DFT results

SevenNet-0 (machine-learned potential) predicts that MgSiO3 (magnesium metasilicate) (C2/m) has a Debye temperature from elastic constants of 719.4 K. Measurements on MgSiO3 (Pbca) find a Debye temperature of 732 K (single crystal, from elastic constants, mean sound speed from measured single-crystal elastic constants).
DFT-PBEsol gives NaLi3PbO4 (P-1) a Debye temperature from elastic constants of 399.6 K.
PET-OMAD-S (machine-learned potential) gives Ag3Pt (Pm-3m) a Debye temperature from elastic constants of 238.3 K.
DFT (LDA) gives RuFeCoSi (F-43m) a Debye temperature from elastic constants of 504.9 K.
DFT-PBEsol predicts that LuHf2Zr (P-6m2) has a Debye temperature from elastic constants of 251.1 K.
DFT-PBE predicts that Li2ScBiS4 (C2/m) has a Debye temperature from elastic constants of 301.9 K and a directional harmonic mean hole mass ⟨1/m_h*⟩⁻¹ of 0.701 m_0.
PET-MAD-S 1.6 (machine-learned potential) predicts that Sr2Pb2Bi2AsCl3 (Cm) has a Debye temperature from elastic constants of 135.9 K.
SevenNet-l3i5 (machine-learned potential) gives Ba2SO5 (C2/m) a Debye temperature from elastic constants of 202.5 K.
Stillinger-Weber (force field) predicts that CdHgTe2 (P-4m2) has a Debye temperature from elastic constants of 161.3 K.
MACE-MPA-0 (machine-learned potential) predicts that Ba2SrCl6 (P-62m) has a Debye temperature from elastic constants of 214.8 K.
MACE-MPA-0+D3(BJ) (machine-learned potential) predicts that SnGe2N4 (P2_1/m) has a Debye temperature from elastic constants of 410.4 K.
DFT-PBE predicts that KNaSbNbO6 (F-43m) has a Debye temperature from elastic constants of 671.1 K.